Simulation summary

[DFT (PBE)] SnTiCaBaO6 (I-4), fixed SrCaTiSnO6 cell: calculated E_gap = 2.93 eV
[HSE06@PBE] ZnSiN2 (Pna21), on the lattice of ZnGeN2: calculated E_gap = 3.68 eV
[DFT (PBE)] Bi2LaO4Br (P4/mmm): calculated E_gap = 1.24 eV
[r2SCAN meta-GGA] WAl5 (P6322): calculated E_gap = 0.00 eV
[HSE06@PBE] Sn5MgO6 (P4mm): calculated E_gap = 0.91 eV
[r²SCAN+D3(BJ)] W2SSeTe2 (P3m1), +3% biaxial strain in the (0001) plane, other dimensions held: calculated E_gap = 0.16 eV
[HSE06@PBE] Sn4Ge4SeTe7 (Cm): calculated E_gap = 0.52 eV
[DFT (PBEsol)] ZrHf2SiO8 (P-4m2): calculated E_gap = 1.84 eV
[AM05] ScAgS2 (R3m), +4.5% shear strain between [0001] and [11-20]: calculated E_gap = 0.96 eV
[DFT (PBEsol)] ZnS (P3m1): calculated E_gap = 2.10 eV; vs observed: ZnS (zincblende, F-43m): band gap = 3.54 eV (300 K, direct)
[DFT (PBEsol)] ZrHfSr2O6 (P4/mmm): calculated E_gap = 3.42 eV
[HSE06@PBE] ZnSiO3 (Ibam), starting from the Ibam structure: calculated E_gap = 5.44 eV
[PBE0@PBE] AlGaInP3 (P3m1), P3m1 configuration, 33% heteroatomic pairs: calculated E_gap = 2.46 eV
[HSE06@PBE] HfO2 (P42/nmc): calculated E_gap = 6.33 eV; vs observed: HfO2 (monoclinic, P21/c): band gap = 6.0 eV (approximate)
[PBE0] TiBaO3 (P4mm), fixed PbTiO3 cell: calculated E_gap = 4.18 eV; vs observed: TiBaO3 (P4mm): band gap = 3.2 eV (undoped)
[PBE0@PBE] Al2LuLaO6 (R32) (remark: doubtful): calculated E_gap = 7.79 eV
[HSE06@PBE] TeI2 (P42/mnm): calculated E_gap = 1.38 eV
[HSE06@PBE] fergusonite NbYO4: calculated E_gap = 5.57 eV; vs observed: band gap = 4.55 eV (monoclinic fergusonite, powder, UV-vis diffuse reflectance)
[GW (G0W0 from PBE)] Ta2O5 (Cmmm): calculated E_gap = 3.41 eV; vs observed: Ta2O5 (phase not stated): band gap = 3.9 eV
[PBE0] MoWS2Se2 (P-6m2), (0001) in-plane biaxial strain of +2.4%: calculated E_gap = 1.25 eV; vs observed: MoWS2Se2 (alloy, P63/mmc): optical gap = 1.74 eV (nanostructure, UV-Vis absorbance)
[r²SCAN+D4] η2-AlCu (C2/m), +3% biaxial strain in the (001) plane, other dimensions held: calculated E_gap = 0.00 eV; vs observed: unstrained AlCu (C2/m): band gap = 0 eV (metallic, no gap)
[WC] BaSrAu10 (P6/mmm), +0.8% uniaxial strain along [0001]: calculated E_gap = 0.00 eV
[WC] Sn2Mg3As2O2 (I4/mmm): calculated E_gap = 0.00 eV
[TPSS] TlTe (I4/mcm): calculated E_gap = 0.00 eV